DFT results

PET-MAD-S 1.6 (machine-learned potential) gives the Cu8P (100) surface [#139] (3.8 Å thin film) a γ_surf of 1.73 J/m². r2SCAN+SOC gives a neutral vacancy on the ruthenium sublattice (VRu) (site 3 of 3) in IrRu7Si8 [#69] (32-atom host supercell, chemical potentials taken from the elemental phases) (remark: doubtful: it includes the strain energy of another functional's geometry) a defect formation energy of 1.61 eV. DFT (r2SCAN) predicts that a neutral vacancy on the calcium sublattice (VCa) in Nb3TaCa3N8 [#166] (30-atom host supercell, chemical potentials taken from the elemental phases) has a defect formation energy of 2.89 eV. DFT-LDA gives ZnCuPd3 [#63] (remark: doubtful) a DOS near EF (about ±0.2 eV) of 0.460 states/eV per atom. r2SCAN+D3(BJ) predicts that Cl substituting for S (next to 3 Ti) in TiPtS4 [P-3m1] (1 in 16) has a substitution energy E_sub of -0.55 eV. hybrid DFT (HSE06) predicts that the MgC2 (100) surface [#136] (7.8 Å thin film) has a conduction band minimum below the vacuum level of 3.48 eV. DFT (PBEsol) gives Au substituting for Pt in PtNiGe2 [P21/m] (12.5% Au) a DOS near EF (about ±0.4 eV) of 0.350 states/eV per atom. HSEsol gives P substituting for Te (next to 2 Cu and 2 Zr) in Cu2ZrTe3 [C2/m] (1 in 12) a DOS near EF (about ±0.4 eV) of 0.216 states/eV per atom. HISS gives copper-site manganese (MnCu) in α-CuI2O6 (1/4 substitution) a computed E_LUMO − E_HOMO of 3.212 eV, a net spin magnetic moment per cell of 8 Bohr magnetons and a highest spin moment of any atom of 4.395 Bohr magnetons. DFT (r2SCAN) predicts that ordered Na0.75Li0.25S [#21] has a V/N of 26.5 Å^3/atom. r2SCAN-L predicts that silver-site cadmium (CdAg) in In5AgY [#123] (1/4 substitution) (remark: doubtful: it includes the strain energy of another functional's geometry) has a substitution energy E_sub of 0.44 eV. DFT (r2SCAN) predicts that calcium-site barium (BaCa) in CoCa2C [#122] (1/12 substitution) has a substitution energy E_sub of 0.55 eV. PET-OMAD-S (machine-learned potential) gives a neutral vacancy on the silicon sublattice (VSi) (site 1 of 2) in 6R-CaSi2 (24-atom cell, Si-rich growth conditions) a defect formation energy of 0.44 eV. r2SCAN+SOC predicts that Ga2Al2ZnPd3Sr2 [#24] (remark: doubtful: it includes the strain energy of another functional's geometry) has a formation energy from the elements of -0.65 eV per atom. DFT (PBEsol) gives Al5Pd2Ba [#71] a DOS near EF (about ±0.4 eV) of 0.344 states/eV per atom. DFT (r2SCAN) predicts that scandium-site lutetium (LuSc) in Sc2CsF7 [#65] (1/8 substitution) has a computed largest spacing between adjacent energy levels near the Fermi level of 5.931 eV and a computed E_LUMO − E_HOMO of 5.931 eV. rMS-RPBEl predicts that BiY4Te3 [#65] has a DOS near EF (about ±0.4 eV) of 0.518 states/eV per atom. hybrid DFT (HSE06) predicts that Mg3Si2 [#96] has a computed energy gap of 0.00 eV. hybrid DFT (HSE06) predicts that the CuFeZr3 (100) surface [#12] (3.9 Å thin film) has a computed energy gap of 0.00 eV. hybrid DFT (HSE06) gives the β-RbSiH3 (001) surface (13.2 Å thin film) a computed energy gap of 3.05 eV. HISS predicts that the ordered MgS0.5Se0.5 (110) surface [#122] (6.1 Å thin film) has a computed energy gap of 4.17 eV. DFT (r2SCAN) predicts that CdCuAgSiSe4 [#82] has a computed largest spacing between adjacent energy levels near the Fermi level of 0.662 eV and a computed E_LUMO − E_HOMO of 0.662 eV. DFT (PBEsol) predicts that the SnS (100) surface [#87] (5.5 Å thin film) has a conduction band minimum below the vacuum level of 3.95 eV. In experiments on SnS (orthorhombic (GeS-type, Pnma)), the electron affinity is 3.78 eV ((100) face, photoemission plus optical absorption). DFT (r2SCAN) predicts that titanium-site tungsten (WTi) in Ti4N5 [#87] (1/16 substitution) has a substitution energy E_sub of 2.59 eV.